Computed values

With DFT-PBEsol, we obtain for mercury antimonide (Hg₄Sb) (space group R3̄m) a mass per unit volume of 12.64 g/cc, an avg. NN distance r_NN of 3.045 Å, a lattice parameter a of 3.468 Å and a mean distance between the antimony site and the 12 closest atoms of 3.312 Å.

Calculations on bismuth scandium oxide (BiScO₃) (space group R3m) with DFT-PBE yield a mass per unit volume of 6.654 g/cc, an avg. NN distance r_NN of 2.063 Å, a lattice parameter a of 5.882 Å, a c-axis lattice parameter of 7.544 Å and a mean distance between the scandium site and the 6 closest atoms of 2.139 Å.

With DFT-PBEsol, we obtain for fluorite-type MgF₂ (space group Fm3̄m) a mass per unit volume of 3.436 g/cc, an avg. NN distance r_NN of 2.138 Å, a lattice parameter a of 4.938 Å and a mean distance between the magnesium site and the 8 closest atoms of 2.138 Å. Experimentally, MgF2 (P42/mnm) has a density of 3.148 g/cm³ (theoretical density).

Calculations on strontium tin oxide (SrSnO₃) (space group Imma) with DFT-PBE yield a mass per unit volume of 6.130 g/cc, an avg. NN distance r_NN of 2.172 Å, a lattice parameter a of 5.791 Å, a lattice constant b of 8.156 Å, a c-axis lattice parameter of 5.835 Å and a shortest Sn–X distance (X any atom) of 2.090 Å. Measurements on SrSnO3 (perovskite, Pnma) find a density of 6.434 g/cm³ (from unit-cell volume).

With DFT-PBEsol, we obtain for ScBP2 (space group P3m1) a mass per unit volume of 3.120 g/cc, an avg. NN distance r_NN of 2.112 Å, a lattice parameter a of 3.169 Å, a c-axis lattice parameter of 7.202 Å and a first-shell ⟨d⟩ at the P site of 1.949 Å.

With DFT-PBE, we obtain for TaSi2Ge3 (space group P3m1) a mass per unit volume of 5.493 g/cc, an avg. NN distance r_NN of 2.440 Å, a lattice parameter a of 3.918 Å, a c-axis lattice parameter of 10.35 Å and a mean distance between the tantalum site and the 4 closest atoms of 2.565 Å.

With DFT-PBEsol, we obtain for calcium lanthanum tantalum oxide (Ca₃LaTa₃O₁₂) (space group R3m) a mass per unit volume of 6.908 g/cc, an avg. NN distance r_NN of 2.029 Å, a lattice parameter a of 5.561 Å, a c-axis lattice parameter of 26.76 Å and a mean distance between the calcium site and the 12 closest atoms of 2.776 Å.

Calculations on antifluorite K₂Se with DFT-r2SCAN yield a mass per unit volume of 2.300 g/cc, an avg. NN distance r_NN of 3.328 Å, a lattice parameter a of 7.685 Å and a mean distance between the potassium site and the 4 closest atoms of 3.328 Å. When it is measured, the density is 2.29 g/cm³ (cubic, 298 K) and a = 7.68 Å (fluorite, X-ray diffraction).

Calculations on Ca₂NH (space group P3̄m1) with DFT-PBE yield a mass per unit volume of 2.410 g/cc, an avg. NN distance r_NN of 2.473 Å, a lattice parameter a of 3.504 Å, a c-axis lattice parameter of 6.166 Å and a mean distance between the hydrogen site and the 6 closest atoms of 2.710 Å.

Calculations on MgGa2P2 (space group R-3m) with DFT-PBE yield a mass per unit volume of 3.791 g/cc, an avg. NN distance r_NN of 2.496 Å, a lattice parameter a of 3.779 Å, a c-axis lattice parameter of 23.98 Å and a mean distance between the phosphorus site and the 6 closest atoms of 2.593 Å.

Calculations on HfGe₃Si₂N₈ (space group C2) with DFT-PBEsol yield a mass per unit volume of 6.032 g/cc, an avg. NN distance r_NN of 1.780 Å, a lattice parameter a of 9.672 Å, a lattice constant b of 6.627 Å, a c-axis lattice parameter of 6.595 Å and an angle between the a and c axes of the conventional cell of 132.6 deg.

Calculations on Ba₂Ca₃As₂O₂ (space group I4/mmm) with DFT-PBEsol yield a mass per unit volume of 4.426 g/cc, an avg. NN distance r_NN of 2.679 Å, a lattice parameter a of 4.608 Å, a c-axis lattice parameter of 20.38 Å and a mean distance between the calcium site and the 4 closest atoms of 2.693 Å.

Calculations on A15 Mo₃Ge (space group Pm3̄n) with DFT-r2SCAN yield a mass per unit volume of 9.928 g/cc, an avg. NN distance r_NN of 2.543 Å, a lattice parameter a of 4.940 Å and a mean distance between the molybdenum site and the 14 closest atoms of 2.871 Å. In the lab, Mo3Ge (Pm-3n) shows a density of 9.97 g/cm³ (β-W type, X-ray density) and a = 4.933 Å (A15).

Calculations on wurtzite MgO with DFT-PBEsol yield a mass per unit volume of 2.824 g/cc, an avg. NN distance r_NN of 1.975 Å, a lattice parameter a of 3.302 Å, a c-axis lattice parameter of 5.020 Å and a mean distance between the magnesium site and the 4 closest atoms of 1.980 Å. In the lab, MgO (periclase, Fm-3m) shows a density of 3.584 g/cm³ (single crystal, 298 K).

With DFT-PBE, we obtain for yttrium lanthanum aluminum oxide (YLaAl₂O₆) (space group P3̄m1) a mass per unit volume of 4.871 g/cc, an avg. NN distance r_NN of 1.959 Å, a lattice parameter a of 3.611 Å, a c-axis lattice parameter of 11.40 Å and a mean distance between the lanthanum site and the 6 closest atoms of 2.380 Å.

With DFT-r2SCAN, we obtain for magnesium tin oxide (MgSnO₃) (space group Pnma) a mass per unit volume of 5.774 g/cc, an avg. NN distance r_NN of 2.034 Å, a lattice parameter a of 5.397 Å, a lattice constant b of 7.737 Å, a c-axis lattice parameter of 5.263 Å and a mean distance between the magnesium site and the 8 closest atoms of 2.385 Å.

Calculations on half-Heusler TaFeSb (space group F4̄3m) (ε_biax = -1% in the (001) plane) with DFT-PBEsol yield a mass per unit volume of 11.83 g/cc, an avg. NN distance r_NN of 2.538 Å, a d_min(Ta–first shell) of 2.538 Å, a maximum first-shell Ta–neighbour separation r_max of 2.538 Å and an out-of-plane strain normal to (001) of 0.642 %.

Calculations on titanium palladium cobalt silicide (Ti₂PdCoSi₄) (space group Pm) with DFT-PBEsol yield a mass per unit volume of 5.428 g/cc, an avg. NN distance r_NN of 2.363 Å, a lattice parameter a of 5.389 Å, a lattice constant b of 3.575 Å, a c-axis lattice parameter of 5.930 Å and an angle between the a and c axes of the conventional cell of 90.48 deg.

With DFT-PBE, we obtain for the Co-Cu compound CoCu₂ (space group P3̄m1) a mass per unit volume of 8.877 g/cc, an avg. NN distance r_NN of 2.518 Å, a lattice parameter a of 2.518 Å, a c-axis lattice parameter of 6.340 Å and a mean distance between the cobalt site and the 12 closest atoms of 2.537 Å.

With DFT-PBEsol, we obtain for rubidium lithium tantalum oxide (RbLiTa₂O₆) (space group Pmm2) a mass per unit volume of 7.176 g/cc, an avg. NN distance r_NN of 2.030 Å, a lattice parameter a of 3.989 Å, a lattice constant b of 7.961 Å, a c-axis lattice parameter of 4.010 Å and a mean distance between the rubidium site and the 12 closest atoms of 2.851 Å.

Calculations on Y2ScAlO6 (space group I4/m) with DFT-PBEsol yield a mass per unit volume of 5.195 g/cc, an avg. NN distance r_NN of 1.977 Å, a lattice parameter a of 5.379 Å, a c-axis lattice parameter of 7.640 Å and a mean distance between the yttrium site and the 4 closest atoms of 2.331 Å.

Calculations on Ge2V2Te5 (space group P-3m1) with rVV10 yield a mass per unit volume of 6.007 g/cc, an avg. NN distance r_NN of 2.867 Å, a lattice parameter a of 4.124 Å, a c-axis lattice parameter of 16.61 Å and a mean distance between the vanadium site and the 6 closest atoms of 2.840 Å.

With DFT-PBEsol, we obtain for cobalt zirconium tin germanide (Co₆ZrSnGe₅) (space group P6̄m2) a mass per unit volume of 8.919 g/cc, an avg. NN distance r_NN of 2.451 Å, a lattice parameter a of 5.032 Å, a c-axis lattice parameter of 7.869 Å and a mean distance between the tin site and the 6 closest atoms of 2.513 Å.

Calculations on NaLaZr2O6 (space group I-42m) with DFT-r2SCAN yield a mass per unit volume of 5.391 g/cc, an avg. NN distance r_NN of 2.182 Å, a lattice parameter a of 5.701 Å, a c-axis lattice parameter of 8.346 Å and a mean distance between the zirconium site and the 6 closest atoms of 2.091 Å.

With DFT-PBEsol, we obtain for modified-fluorite RuO₂ a mass per unit volume of 7.902 g/cc, an avg. NN distance r_NN of 1.973 Å, a lattice parameter a of 4.818 Å and a shortest Ru–X distance (X any atom) of 1.973 Å. Measurements on it find a = 4.859 Å (time-of-flight neutron powder diffraction). Measurements on RuO2 (tetragonal, P42/mnm) find a density of 6970 kg/m³ (298 K).

With DFT-PBEsol, we obtain for the Mn-Fe-Pt-Ni compound MnFePtNi₅ (space group Pmm2) a mass per unit volume of 10.92 g/cc, an avg. NN distance r_NN of 2.481 Å, a lattice parameter a of 3.576 Å, a lattice constant b of 3.577 Å, a c-axis lattice parameter of 7.127 Å and a mean distance between the platinum site and the 12 closest atoms of 2.560 Å.

With DFT-PBE, we obtain for Ba2SrSn3O9 (space group P-3m1) a mass per unit volume of 6.616 g/cc, an avg. NN distance r_NN of 2.249 Å, a lattice parameter a of 5.890 Å, a c-axis lattice parameter of 7.206 Å and a mean distance between the tin site and the 6 closest atoms of 2.082 Å.

With DFT-PBE, we obtain for titanium oxide (TiO₂) (space group Fd3̄m) (uniaxial strain ε = -0.8% along [001]) a mass per unit volume of 1.789 g/cc, an avg. NN distance r_NN of 1.819 Å, a d_min(O–first shell) of 1.819 Å, a maximum first-shell O–neighbour separation r_max of 1.819 Å and an average transverse strain of 0.347 %. As measured, unstrained TiO2 (rutile, P42/mnm) has a density of 4.26 g/cm³ (specific gravity).

With DFT-PBE, we obtain for rock-salt ZrN a mass per unit volume of 7.197 g/cc, an avg. NN distance r_NN of 2.298 Å, a lattice parameter a of 4.596 Å and a mean distance between the nitrogen site and the 6 closest atoms of 2.298 Å. Experimentally, ZrN (Fm-3m) has a density of 7.35 g/cm³ (fcc) and a = 4.578 Å.

Calculations on the Li-Cd compound LiCd₃ (space group P6₃/mmc) with DFT-r2SCAN yield a mass per unit volume of 7.288 g/cc, an avg. NN distance r_NN of 2.976 Å, a lattice parameter a of 6.120 Å, a c-axis lattice parameter of 4.835 Å and a mean distance between the cadmium site and the 12 closest atoms of 3.030 Å.

Calculations on rock-salt CaS (space group Fm3̄m) (ε_biax = -0.75% in the (001) plane) with DFT-PBE yield a mass per unit volume of 2.609 g/cc, an avg. NN distance r_NN of 2.832 Å, a d_min(Ca–first shell) of 2.832 Å, a maximum first-shell Ca–neighbour separation r_max of 2.862 Å and an out-of-plane strain normal to (001) of 0.289 %. In the lab, unstrained CaS (oldhamite, Fm-3m) shows a density of 2.59 g/cm³ (calculated from X-ray cell).

Calculations on KScN₂I₂ (space group P4/mbm) with DFT-PBEsol yield a mass per unit volume of 3.415 g/cc, an avg. NN distance r_NN of 2.306 Å, a lattice parameter a of 8.245 Å, a c-axis lattice parameter of 5.235 Å and a mean distance between the potassium site and the 2 closest atoms of 3.481 Å.